formula, space group, system, functional, volume [A^3/atom], experimental value
rhombohedral Ga2S3, "R-3, no. 148", -, GGA-PBEsol, 18.5, "Ga2S3 (Cc): volume = 21.34 Å³/atom (294 K, diffraction)"
tetragonal LaCo2BGe, "I4mm, no. 107", -, HSE, 15.1, -
Sc2MgZn, P4/mmm, -, vdW-DF3-opt1, 20.2, -
monoclinic BiSeBr, "P21/m, no. 11", -, r²SCAN+D3(BJ), 32.4, -
monoclinic In2Ga2PSb3, "Cm, no. 8", 3 GPa, GGA-PBEsol, 27.6, -
triclinic Ba2Te2SeS, "P1, no. 1", +1.2% isotropic strain within the (001) plane, HSE, 37.4, -
rhombohedral Zr3SeS5, "R3, no. 146", -0.5% isotropic strain within the (0001) plane, rVV10, 23.5, -
tetragonal BaCaSr4In2O2, "I4/mmm, no. 139", -, HSE, 28.2, -
YCu2Sn, Fm-3m, -, AM05, 17.4, -
cubic La6Al2O, "Fm-3m, no. 225", +0.75% uniaxial strain parallel to [110], HSE, 29.3, -
monoclinic Mg4SSe3, "Cm, no. 8", -, r²SCAN, 25.3, -
MnP-type PtGe, -, -, TM, 16.1, volume = 16.14 Å³/atom (diffraction)
Pb5Se3Te2, R3m, -, GGA-PBEsol, 39.1, -
Ga2Al4P5As, P3m1, -, r²SCAN, 20.8, -
anticotunnite Li2O, -, +1% uniaxial strain parallel to [010], r²SCAN+D4, 7.6, unstrained Li2O (Fm-3m): volume = 8.23 Å³/atom (diffraction)
orthorhombic C2N2, "Pbca, no. 61", 2 GPa, rVV10, 13.8, -